DFT results

Calculations on PbSi9 in I-4 with HSE06@PBE yield a calculated direct gap Eg,dir of 1.587 eV. With DFT-r2SCAN, we obtain for MoFe2B4 in Immm (-1.5% [010] uniaxial strain, lateral dimensions fixed) an average DOS within approximately ±0.2 eV of the Fermi level of 0.389 states/eV per atom, a spin polarization ratio near the Fermi energy of -45.13 % and a largest local spin magnetic moment μ_spin of 1.157 μB. With HSE06@PBE, we obtain for SnPbSTe in Pmn2_1 a calculated direct gap Eg,dir of 1.014 eV. Calculations on a two-dimensional structure of CdSeMoO6 with rSCAN yield a calculated direct gap Eg,dir of 3.807 eV. Calculations on Ga3P2As in P3m1 with DFT-PBE yield a crystal density of 4.400 g cm⁻³, an average nearest-neighbor distance of 2.398 angstrom, a length of lattice vector a of 3.949 angstrom, a lattice constant c of 9.673 angstrom and a mean distance between the gallium site and the 4 closest atoms of 2.418 angstrom. With r2SCAN+D3(BJ), we obtain for InGaSe2 in R3m (remark: doubtful: it includes the strain energy of another functional's geometry) a formation energy of -0.64 eV/atom. With DFT-r2SCAN, we obtain for MgS2 in P63/mmc a cell volume per atom of 20.5 Å³/atom. With HSE06@PBE, we obtain for wurtzite-derived MgGeN2 a calculated band gap Eg of 4.09 eV. Experiment gives MgGeN2 (Pna21) a band gap of 4.28 eV (film, optical transmittance). With DFT-PBE, we obtain for HfTiGe2Si2 in F222 an average DOS within approximately ±0.2 eV of the Fermi level of 0.357 states/eV per atom, an arithmetic mean of the Voigt and Reuss shear moduli of 93.57 GPa and a Young's modulus E in the Hill approximation of 224.5 GPa. Calculations on Sn2GeSi in Pmm2 (+1.5% (001) biaxial strain, out-of-plane dimension fixed) with PBEsol+SOC yield an average DOS within approximately ±0.2 eV of the Fermi level of 0.076 states/eV per atom. Calculations on a two-dimensional structure of GeS (biaxial strain ε∥ = +2%) with rVV10 (remark: without LO-TO splitting) yield a highest optical phonon frequency at Γ of 326 1/cm. With vdW-DF-cx, we obtain for HfZrO4 in Pmmn ((001) biaxial strain, ε = +2%) (remark: doubtful) a harmonic mean of the directional hole effective masses of 1.374 m_e. Calculations on CdZnC2S6 in R-3 with HSE06@PBE yield a calculated band gap Eg of 1.42 eV. With PET-OMat-S (machine-learned potential), we obtain for Al4PAs3 in Pmm2 (remark: without LO-TO splitting) a highest optical phonon frequency at Γ of 405 1/cm. With DFT-PBE, we obtain for LiPb2C4 in Amm2 an average DOS within approximately ±0.2 eV of the Fermi level of 0.329 states/eV per atom. Calculations on ScTiC2 in R-3m (+1% uniaxial strain along [0001]) with DFT-PBEsol yield a length of lattice vector a of 3.127 angstrom, a lattice constant c of 15.72 angstrom, a crystal density of 4.372 g cm⁻³, an average nearest-neighbor distance of 2.202 angstrom, a minimum first-shell distance around Ti of 2.171 angstrom and a longest Ti bond length in the first coordination shell of 2.171 angstrom.